Compound & Space group & Case & Functional & Remark & Result & experiment \\
\hline
CuPt$_7$ & Fm$\bar{3}$m & under biaxial strain of +1% in the (001) plane & DFT-r2SCAN & - & volumetric mass density 19.77 g/cc; mean nearest-neighbour distance 2.759 Å; minimum distance from Cu to its nearest neighbors 2.759 Å; distance from Cu to its farthest first-shell neighbor 2.790 Å; lattice strain Δd/d$_0$ of the (001) planes -1.270 % & unstrained CuPt7 (kitagohaite, Ca7Ge type, Fm-3m): density = 19.958 g/cm³ (calculated from X-ray cell) \\
Cu2ZnGeS3Te & P1 & - & ωB97X & - & calculated band gap 5.49 eV & - \\
Ba2TaGeO6 & P4/mmm & on the lattice of Ba2TaSnO6 & MACE-MPA-0 (machine-learned potential) & - & G$_{VRH}$ 58.80 GPa; VRH-averaged elastic modulus E 147.4 GPa; C$_{11}$ 186.0 GPa; C$_{12}$ 67.13 GPa; C$_{13}$ 69.19 GPa; C$_{33}$ 127.5 GPa & - \\
HfSn3S7Se & R3m & - & MACE-MPA-0 (machine-learned potential) & - & lowest optical phonon frequency at Γ (imaginary shown as negative) 51.46 cm-1 & - \\
C$_4$TiW$_2$Zr & C2/m & - & DFT-PBEsol & - & enthalpy of formation -0.49 eV per atom & - \\
CrNb$_2$Rh & P4/mmm & - & DFT-PBEsol & - & mean atomic volume 14.9 Å3/atom & - \\
InN & - & applied [1$\bar{1}$00]–[11$\bar{2}$0] shear of +2.25% & r²SCAN+D4 & doubtful: the gap is so narrow that the bands may be crossed or inverted & calculated E$_g$ (direct) 0.039 eV & unstrained InN (P63mc): band gap = 0.7 eV (photoluminescence) \\
In3AsS3 & Cm & - & DFT-HSE06 & - & calculated E$_g$ (direct) 1.331 eV; median of the energy distribution of optical transitions 5.859 eV & - \\
C$_2$Cl$_4$N$_3$P & Cmcm & under biaxial strain of -0.5% in the (001) plane & SCAN+rVV10 & - & harmonic mean of the directional hole effective masses 2.007 m0 & - \\
Ag$_4$SrZn & P$\bar{6}$m2 & under biaxial strain of +2% in the (0001) plane & rMS-RPBEl & - & mean atomic volume 21.9 Å3/atom & - \\
S$_9$Sb$_8$ & R$\bar{3}$m & - & r²SCAN+D3(BJ) & - & enthalpy of formation -0.26 eV per atom & - \\
VPd3 & Pm-3m & -1% biaxial strain in the (001) plane & PBEsol+DMFT & - & highest long-lived on-site d-electron moment in the paramagnetic (PM) phase 1.710 μ_B; largest instantaneous d-electron local moment 2.424 μ_B; quasiparticle mass enhancement factor m*/m$_b$ 2.597 & - \\